- Ga2AsBi (space group P3m1): MACE-MPA-0 (machine-learned potential) C44 15.66 GPa, νH 0.325, longitudinal wave speed cL in a polycrystal 3.247 km s⁻¹, transverse elastic wave velocity in the polycrystal 1.652 km s⁻¹, ΘD (elastic) 180.2 K
- Ta2TiMoC2 (space group P3m1): DFT-PBEsol volume 13 Å³ per atom
- WTi3O8 (space group C222), +3% (010) biaxial strain, out-of-plane dimension fixed: DFT-PBEsol (remark: doubtful: the average over energy may be far from the value at the Fermi level itself, and can even change the other way) mean density of states in a window of roughly ±0.4 eV centred on EF 0.513 states/eV per atom, electron spin polarization in an energy window around EF 35.84 %
- rock-salt TiC (space group Fm-3m): DFT (LDA) C44 183.8 GPa, νH 0.218, longitudinal wave speed cL in a polycrystal 10.43 km s⁻¹, transverse elastic wave velocity in the polycrystal 6.258 km s⁻¹, ΘD (elastic) 968.4 K [observed: C44 175 GPa, Poisson's ratio 0.19, longitudinal speed of sound 10.12 km/s (ceramic, ultrasonic pulse-echo), transverse speed of sound 6.1 km/s (ceramic, 96% dense, pulse-echo ultrasonic), Debye temperature 923 K]
- Bi2VAsO8 (space group I-4), biaxially strained by +0.8% in the (110) plane: DFT-PBE calculated lowest direct band-gap energy E_dir 2.394 eV
- HfTiNb2O8 (space group C222): DFT (r2SCAN) total magnetic moment per atom 0.1 μB/atom
- Y3AlN4 (space group P3m1), at the lattice parameters of In3AlN4: HSEsol calculated lowest direct band-gap energy E_dir 3.835 eV
- MgO (space group Fm-3m), +3% uniaxial strain along [111]: DFT-PBE calculated E_gap 4.2 eV [observed: unstrained MgO (Fm-3m): band gap 7.77 eV]
- HfTiTaN3 (space group P-3m1), biaxially strained by -0.75% in the (0001) plane: CHGNet 0.3.0 (machine-learned potential) strain energy 0.725 meV/atom, ⟨σ∥⟩ (tension positive) -1.515 GPa
- Al4P2AsSb (space group Cm): DFT-PBEsol formation energy -0.4 eV atom⁻¹
- Bi2S3, sheet, +1% biaxial strain in its plane: DFT-PBEsol calculated E_gap 0.9 eV
- WZ indium monophosphide: vdW-DF-cx calculated E_gap 0.5 eV [observed: InP (P63mc): band gap 1.42 eV (nanostructure, 300 K, photoluminescence)]